Computed values

NiPt2Co (Pmmm, no. 47), -4.5% biaxial strain in the (001) plane; LDA; calculated E_gap: 0.0 eV
ordered GeSe0.75Te0.25 (Pm, no. 6), -3% biaxial strain in the (001) plane; r²SCAN+rVV10; a-axis lattice constant: 4.448 Å; cell parameter along the b axis: 3.773 Å; D_calc: 5.737 g cm⁻³; average nearest-neighbor distance: 2.565 Å; shortest Ge–X distance (X in the first shell): 2.533 Å
Ni2Ge3 (P-3m1, no. 164); GGA-PBEsol; D_calc: 7.761 g cm⁻³; average nearest-neighbor distance: 2.452 Å; a-axis lattice constant: 4.081 Å; cell parameter along the c axis: 4.975 Å; avg. 1NN shell distance (Ge site): 2.658 Å
CdAl2Se4 (Fd-3m), on the lattice of CdCr2Se4; LDA; calculated direct gap E_g,dir: 1.381 eV [expt.: unstrained CdAl2Se4 (I-4): band gap 3.08 eV (13 K, optical energy gap)]
Nb2Ti3CN4 (R3m, no. 160), -2% uniaxial strain along [0001]; GGA-PBEsol; average transverse strain: 0.669 %
NbP (I4_1md, no. 109); r²SCAN; min. optical phonon freq. at Γ (imag. as negative): 182.3 cm-1
NbVO4 (Cmmm, no. 65), +1% biaxial strain in the (100) plane, other dimensions held; PET-OMat-S (machine-learned potential); energy relative to the unstrained structure: 3.641 meV atom⁻¹; mean in-plane stress σ_∥ (positive = tensile): 4.811 GPa
Li7TaO6 (R3); AM05; volume: 9 Å³ per atom